Simulation summary

With DFT-PBE, we obtain for ordered W0.5Mo0.5Al5 (P312, #149) (+0.5% uniaxial strain along [1-100]) a mean lateral strain ε_lat of -0.101 %. With DFT-PBEsol, we obtain for AgNa3H4O4 (Cm, #8) (remark: doubtful) a directionally averaged hole effective mass (harmonic mean) of 2.696 mₑ. Calculations on ordered Sn0.125Si0.875 (Amm2, #38) (+2% biaxial strain in the (001) plane) with GFN1-xTB (tight binding) yield an E(ε) − E(0) of 6.430 meV per atom and an average in-plane stress (tensile positive) of 2.174 GPa. Calculations on ZrSi5N8 (I-4, #82) with DFT-PBEsol yield a CBM effective mass of 1.02 mₑ. With r2SCAN+SOC, we obtain for Nb5Hf3N8 (Pmm2, #25) (remark: doubtful: it includes the strain energy of another functional's geometry) a formation energy from the elements of -1.49 eV atom⁻¹. With DFT (LDA), we obtain for FeSi-type RuSi (P2_13, #198) a volume per atom of 12.8 A^3/atom. With HSE06@PBE, we obtain for MgPb2Br6 (P-3m1, #164) a computed energy gap of 3.66 eV. With MACE-MPA-0 (machine-learned potential), we obtain for HfSnO4 (Pnc2) a formation energy from the elements of -2.73 eV atom⁻¹. With DFT-PBEsol, we obtain for SrMgCuSb2 (P3m1) a computed energy gap of 0.00 eV. Calculations on TaBiBa2O6 (I4/m, #87) (+2.4% uniaxial strain along [001]) with DFT (r2SCAN) yield a volume per atom of 15.9 A^3/atom. With TASK, we obtain for Sn2GeSeTe2 (P3m1, #156) a computed minimum vertical band gap of 0.824 eV. With DFT-PBEsol, we obtain for tetragonal TiPbO3 (P4mm, #99) (+1% biaxial strain in the (001) plane) a cell length a of 3.913 angstrom, a calculated density of 8.031 g/cm3, an average distance from each atom to its closest neighbor of 2.010 angstrom, a shortest Pb–X distance (X in the first shell) of 2.523 angstrom and a longest Pb bond length in the first coordination shell of 2.799 angstrom. Experiment gives unstrained TiPbO3 (P4mm) a density of 7.9 g/cm³ (single crystal). Experiment gives unstrained TiPbO3 (P4mm) a = 3.901, c = 4.15 Å (300 K, synchrotron powder XRD). Calculations on antiperovskite SnCo3C (+2.4% biaxial strain in the (001) plane) with WC yield a magnetization M of 0.33 μ_B/atom. Calculations on FeMn (P4/mmm, #123) (-3% biaxial strain in the (100) plane) with DFT (LDA) (remark: doubtful) yield a near-Fermi-level density of states (DOS, window half-width ≈ 0.2 eV) of 1.388 states/eV per atom, a Fermi-surface average of vF of 3.465 10⁵ m/s, an E(ε) − E(0) of 43.54 meV per atom and an average in-plane stress (tensile positive) of -24.51 GPa. Calculations on a sheet of ZnSnBr6 (+4% biaxial strain in its plane) with PW91 yield a VBM depth below vacuum of 7.38 eV. Calculations on NiCoWMn (Fmmm, #69) (-1.5% biaxial strain in the (001) plane) with DFT (LDA) yield a total DOS at the Fermi energy of 1.370 states/eV per atom, an E(ε) − E(0) of 9.818 meV per atom and an average in-plane stress (tensile positive) of -9.425 GPa.